Calculated properties

Q: What does the study of doping limits (r2SCAN+rVV10, against HSE06's band edges) give for Na2BiInS4 [P2/c]?
A: The p-type doping limit above the valence-band top is 0.23 eV, the n-type doping limit below the conduction-band bottom is 0.87 eV and the higher doping limit is 0.87 eV.

Task: estimate the r2SCAN meta-GGA result for Cr4GeS8 [I-4m2].
Answer: calculated band gap 0.4 eV

Q: What does r2SCAN meta-GGA give for YScN2 [Pna21]?
A: The formation energy is -1.9 eV/atom.

Task: estimate the r2SCAN+D4 result for tetragonal BiOBr [P4/nmm].
Answer: bulk modulus 39 GPa

Q: What does NEVPT2 give for Zn9Ge8Ta2O30 [R3]?
A: The energy of Ni²⁺'s ³T2 band is 1.33 eV, the energy of Ni²⁺'s ³T1(F) band is 2.21 eV and the energy of Ni²⁺'s ³T1(P) band is 3.74 eV.

Task: estimate the r2SCAN+rVV10 result for the (0001) surface of Fe2Ga2S5 [P63/mmc].
Answer: work function 4.2 eV

Q: What does DFT (PBEsol) give for Mg3Sb2 [P31m]?
A: The shear modulus is 8 GPa and the Young's modulus is 22 GPa.
In the lab, Mg3Sb2 (P-3m1) shows a shear modulus of 15.7 GPa (resonant ultrasound spectroscopy) and a Young's modulus of 41 GPa (approximate value).

Task: estimate the r2SCAN meta-GGA result for KGaS2 [I-42d].
Answer: bulk modulus 34 GPa

Task: estimate the HSE06 hybrid DFT result for InGa3N4 [I-42m].
Answer: calculated band gap 2.1 eV
Experiment gives In0.25Ga0.75N (alloy, wurtzite, P63mc) a band gap of 2.71 eV (film, spectroscopic ellipsometry).

Task: estimate the r2SCAN meta-GGA result for the (331) surface of Heusler Fe2TiAl.
Answer: work function 4.1 eV

Task: estimate the r2SCAN meta-GGA result for the (001) surface of Sc4Ir3Tl2 [I4/mmm] (remark: on (001), nearest to Tl).
Answer: barrier to splitting gaseous H2 in r2SCAN 1.13 eV, transition-state energy for splitting H2 in r2SCAN 1.13 eV and energy of H2's fragments side by side in r2SCAN 0.66 eV

Q: What does r2SCAN meta-GGA give for Co18Au20Ge3 [P-3]?
A: The density is 14.52 g/cm³, the energy above competing phases is 68 meV/atom, the cohesive energy is 3.98 eV/atom and the states at Fermi level is 0.52 per eV per atom.

Q: What does r2SCAN+rVV10 give for Mg2Hg8SeS9 [C2]?
A: The calculated band gap is 1.3 eV.

Q: What does r2SCAN meta-GGA give for CoNi8 [I4/mmm]?
A: The largest atomic moment is 2.08 μB, the magnetisation is 0.97 T, the size of the spin polarisation at Fermi level is 68 % and the lead of parallel spins over the best other order is 69 meV per magnetic atom.

Task: estimate the r2SCAN meta-GGA result for the (10-14) surface of Nd2O3 [R-3c].
Answer: surface energy 1.2 J/m2

Q: What does r2SCAN meta-GGA give for YScWN4 [Pnma]?
A: The density is 6.20 g/cm³, the energy above competing phases is -9 meV/atom and the cohesive energy is 6.54 eV/atom.

Q: What does HSE06 hybrid DFT give for Mg2SnGeP4 [Pc]?
A: The calculated band gap is 2.1 eV.

Q: What does r2SCAN+rVV10 give for LiGe [P42/n]?
A: The density is 3.63 g/cm³, the energy above competing phases is 202 meV/atom, the cohesive energy is 2.94 eV/atom and the states at Fermi level is 0.17 per eV per atom.
Experimentally, LiGe (I41/a) has a density of 3.75 g/cm³.

Task: estimate the DFT (PBEsol) result for the (111) surface of TaZnGa2 [Cmmm].
Answer: surface energy 1.6 J/m2

Task: estimate the r2SCAN+rVV10 result for Rh2ZnTe [Fm-3m].
Answer: magnetic moment 0.0 μB/atom

Task: estimate the r2SCAN meta-GGA result for the (111) surface of Mn3FeCo4 [P4/mmm].
Answer: work function 4.4 eV

Q: What does HSE06 hybrid DFT give for α-SrHPO4 (carriers: electrons)?
A: The least vertical distance from the electrons' band to the next, near its edge, in HSE06, up to 5 eV is 1.62 eV.

Task: estimate the r2SCANh result for Zn16TcP7N24 [Pm].
Answer: volume 11 Å³/atom

Task: estimate the r2SCAN meta-GGA result for WMo2Se6 [Cmcm].
Answer: bulk modulus 36 GPa

Q: What does r2SCAN meta-GGA give for the (10-11) surface of Ir3Pt5P3 [R3m]?
A: The surface energy is 1.5 J/m2.

Q: What does r2SCAN+rVV10 give for Pr2Br5 [P21/m]?
A: The density is 5.19 g/cm³ and the energy above competing phases is -13 meV/atom.

Q: What does r2SCAN+rVV10 give for the (331) surface of In3AlAs4 [P-43m] (remark: may be polar)?
A: The surface energy is 0.9 J/m2.

Q: What does r2SCAN meta-GGA give for NaSrPd6Si [F-43m]?
A: The density is 8.15 g/cm³, the energy above competing phases is 42 meV/atom, the cohesive energy is 4.09 eV/atom and the states at Fermi level is 0.22 per eV per atom.

Task: estimate the r2SCAN meta-GGA result for Sm5Pt2Bi [I4/mcm].
Answer: formation energy -1.0 eV/atom

Task: estimate the DD-RSH-CAM result for Zn3GaS4Br [I-4].
Answer: calculated band gap by DD-RSH-CAM 3.12 eV

Task: estimate the r2SCAN meta-GGA result for La9Pt26B10 [I4mm].
Answer: shear modulus 59 GPa and Young's modulus 159 GPa

Q: What does r2SCAN+rVV10 give for Sr6As7N [P1]?
A: The formation energy is -1.1 eV/atom.